TaMoCo₂ (Cmmm, orthorhombic)
functional: DFT-PBEsol
remark: without LO-TO splitting
ω_max(Γ): 265 1/cm

SnSTe (P-6m2, hexagonal), using the TiSTe cell parameters
functional: r2SCAN+rVV10
remark: without LO-TO splitting
ω_max(Γ): 342 1/cm

Cs₂Y₂CaMgSe₆ (Amm2, orthorhombic)
functional: DFT-PBEsol
remark: without LO-TO splitting
ω_max(Γ): 327 1/cm

fluorite-type SrCl2 (Fm-3m), -1.5% biaxial strain in the (001) plane
functional: DFT-PBEsol
remark: without LO-TO splitting
ω_max(Γ): 192 1/cm

CuPS₃ (P4₂/mnm, tetragonal)
functional: r2SCAN+D4
remark: without LO-TO splitting
ω_max(Γ): 575 1/cm

AgIn₂AsS₂ (I-4m2, tetragonal)
functional: PET-MAD-S 1.6 (machine-learned potential)
remark: without LO-TO splitting
ω_max(Γ): 287 1/cm

TiAu₅ (Cmmm, orthorhombic)
functional: SevenNet-l3i5 (machine-learned potential)
remark: doubtful: it relaxed to a cell whose proportions differ from the given one's by over 8%; without LO-TO splitting
ω_max(Γ): 174 1/cm

ScGa₂AlO₆ (R-3, rhombohedral)
functional: DFT-r2SCAN
remark: without LO-TO splitting
ω_max(Γ): 704 1/cm

HgTe (F-43m, cubic), (001) in-plane biaxial strain of +1.2%
functional: Stillinger-Weber (force field)
remark: without LO-TO splitting
ω_max(Γ): 170 1/cm
measured: HgTe (zinc blende, F-43m): highest zone-centre phonon = 116 cm⁻¹ (film, 1.5 K, resonant Raman scattering)

Cs₃Li₂I₅ (Imm2, orthorhombic)
functional: PET-OMAD-S (machine-learned potential)
remark: without LO-TO splitting
ω_max(Γ): 308 1/cm

orthorhombic RuB₂, (100) in-plane biaxial strain of +0.5%
functional: HISS
remark: without LO-TO splitting
ω_max(Γ): 874 1/cm

LaRhAs (I4₁md, tetragonal), (001) in-plane biaxial strain of -0.75%
functional: DFT-PBEsol
remark: without LO-TO splitting
ω_max(Γ): 254 1/cm

SnNi₃Ge₂ (P6/mmm, hexagonal)
functional: DFT-PBEsol
remark: without LO-TO splitting
ω_max(Γ): 292 1/cm

CoSi (Pnma, orthorhombic)
functional: DFT-r2SCAN
remark: without LO-TO splitting
ω_max(Γ): 468 1/cm
measured: CoSi (B20 cubic, P213): highest zone-centre phonon = 423.4 cm⁻¹ (single crystal, 40 K, inelastic neutron scattering)

V₄GaGe (P4/mmm, tetragonal), (001) in-plane biaxial strain of +2%
functional: SevenNet-l3i5 (machine-learned potential)
remark: without LO-TO splitting
ω_max(Γ): 302 1/cm

In₂Ga₂S₅Se (C2, monoclinic)
functional: DFT-PBEsol
remark: without LO-TO splitting
ω_max(Γ): 342 1/cm

Sc2CSb (P63/mmc)
functional: CHGNet 0.3.0 (machine-learned potential)
remark: without LO-TO splitting
ω_max(Γ): 277 1/cm

AlSiTe3 (C2/m), +1% biaxial strain in the (001) plane
functional: r2SCAN+rVV10
remark: without LO-TO splitting
ω_max(Γ): 501 1/cm

Zn₆PbS₆Se (R3m, rhombohedral), using the Zn₆HgS₆Se cell parameters
functional: DFT-r2SCAN
remark: without LO-TO splitting
ω_max(Γ): 373 1/cm

LiZnSn (F-43m, cubic)
functional: DFT-HSE06
remark: without LO-TO splitting
ω_max(Γ): 396 1/cm

CsCl-type RuSi
functional: vdW-DF-cx
remark: without LO-TO splitting
ω_max(Γ): 226 1/cm

Sn₈CSi (I-4, tetragonal)
functional: DFT-PBEsol
remark: without LO-TO splitting
ω_max(Γ): 519 1/cm

Ta₂GeSi₃ (Amm2, orthorhombic)
functional: DFT-PBEsol
remark: without LO-TO splitting
ω_max(Γ): 339 1/cm

AlTlBi₂ (I-42d, tetragonal)
functional: DFT-r2SCAN
remark: without LO-TO splitting
ω_max(Γ): 275 1/cm